At the optB88-vdW+U level, LiCuHgI4 (P222) shows a calculated band gap of 1.1 eV.
According to PET-OMat-S+D3(BJ) (machine-learned potential), In3Ga2AlN6 (P3m1) (remark: without LO-TO splitting) has a highest zone-center phonon frequency of 738 cm-1.
According to PBE+rVV10L, ordered W0.5Mo0.5 (R-3m) (remark: doubtful: it includes the strain energy of another functional's geometry) has an energy relative to the Cmmm order of -2.081 meV/atom.
According to DFT (LDA), a free-standing 2D crystal of InScSTe2 (+2% biaxial strain in its plane) (remark: doubtful) has an electron affinity of 4.9 eV.
According to DFT-PBEsol, SiIn (I-4m2) has a volume of 21 Å³/atom.
According to DFT-PBE, a free-standing 2D crystal of ordered GeTe0.75S0.25 (+1.6% biaxial strain in its plane) has an energy relative to the unstrained cell of 2.930 meV/atom and a mean in-plane stress, positive in tension of 0.711 N/m.
At the GFN1-xTB (tight binding) level, SnSi11 (P-4m2) (+3% biaxial strain in the (001) plane, other dimensions held) (remark: without LO-TO splitting) shows a highest zone-center phonon frequency of 408 cm-1.
According to PET-OMAD-S+D3(BJ) (machine-learned potential), ordered Sn0.2Si0.8C (R3m) has a formation energy of 0.0 eV/atom.
At the PBE+D3(BJ) level, Bi2SbTe3 (P3m1) (+2.4% uniaxial strain along [1-100], other dimensions held) shows a mean distance to the nearest neighbour of 3.085 Å, a shortest distance from Te to its first shell of neighbours of 3.022 Å and a longest distance from Te to its first shell of neighbours of 3.510 Å.
At the MACE-MPA-0 (machine-learned potential) level, NbMoN2 (P-6m2) shows a volume of 11 Å³/atom.
At the DFT-PBEsol level, Cd2MnO4 (Fmmm) (at 2.5 GPa) shows a lattice constant a of 5.131 Å, a lattice constant b of 5.132 Å, a lattice constant c of 11.78 Å, a density of 7.365 g/cm³, a mean distance to the nearest neighbour of 1.953 Å and a shortest distance from O to its first shell of neighbours of 1.814 Å.
At the DFT-r2SCAN level, CuO (P42/mmc) shows a density of states within about 0.2 eV of the Fermi level of 0.550 states/eV per atom and a mean Fermi velocity of 2.981 10⁵ m/s.
At the PET-OMat-S (machine-learned potential) level, 2H-AlN (+1.6% biaxial strain in the (11-20) plane) shows a volume of 11 Å³/atom. Experimentally, unstrained AlN (P63mc) has a volume of 10.43 Å³/atom (diffraction).
At the HSE03 level, BaSn3O4 (Cm) (on the lattice of PbSn3O4) shows a calculated band gap of 1.1 eV.
According to PET-OMat-S (machine-learned potential), Hg2SeTe (P3m1) has a shear modulus (Hill average) of 13.09 GPa, a Young's modulus (Hill average) of 34.98 GPa, an elastic constant C11 of 53.71 GPa, an elastic constant C12 of 29.62 GPa, an elastic constant C13 of 22.60 GPa and an elastic constant C33 of 62.91 GPa.
At the PBE+U level, Cr7HgO12 (R-3) shows a formation energy of -2.0 eV/atom.